First-principles data

ScGaAlInO6 [R3], uniaxially strained by -1.5% along [0001]
functional: SevenNet-0+D3(BJ) (machine-learned potential)
lowest zone-center optical phonon frequency (negative if imaginary): 147.8 cm^-1

Bi2Te2ClI [P3m1]
functional: HSE06
calculated E_gap: 1.40 eV

ordered Ge0.75Si0.25 [P3m1]
functional: PBE
lowest zone-center optical phonon frequency (negative if imaginary): 56.14 cm^-1

body-centered tetragonal indium, under 2 GPa
functional: PBE
volume per atom: 26.2 A^3/atom
experimental value: In (I4/mmm) at ambient pressure: volume = 25.49 Å³/atom (diffraction)

bismuth antimonide [P63mc]
functional: PBEsol
E − E(R3m): 175.3 meV atom⁻¹

perovskite calcium titanate [Pnma], uniaxially strained by -0.5% along [001]
functional: r²SCAN0
calculated E_gap: 4.98 eV
experimental value: unstrained CaTiO3 (Pnma): band gap = 3.62 eV

MoReSe4 [P-3m1]
functional: PBE+D3(BJ)
density: 8.531 g/cm³
average nearest-neighbor distance: 2.521 Å
cell parameter a: 3.265 Å
cell length c: 25.22 Å
average Se-site bond length (3 nearest neighbors): 2.524 Å

MnWSb2 [P-3m1], under 4.5 GPa
functional: MACE-MPA-0 (machine-learned potential)
volume per atom: 19.4 A^3/atom

SrSc2TiO6 [R32]
functional: LAK
remark: doubtful
hole effective mass mh* harmonically averaged over directions: 1.769 m_0

MoTaS4 [P-6m2], under 1 GPa
functional: PBE+D3(BJ)
D(E) averaged from about 0.2 eV below to about 0.2 eV above EF: 0.393 states/eV per atom

ordered AgCl0.5Br0.5 [R-3m], +3% (0001) biaxial strain, out-of-plane dimension fixed
functional: PBE
remark: doubtful
average ε∞: 5.258

Al6PAs2Sb3 [P3m1], +2.25% (0001) biaxial strain, out-of-plane dimension fixed
functional: PBEsol
hole effective mass mh* harmonically averaged over directions: 0.223 m_0
energy relative to the unstrained structure: 11.48 meV atom⁻¹
average in-plane stress (σxx + σyy)/2 (tensile > 0): 3.082 GPa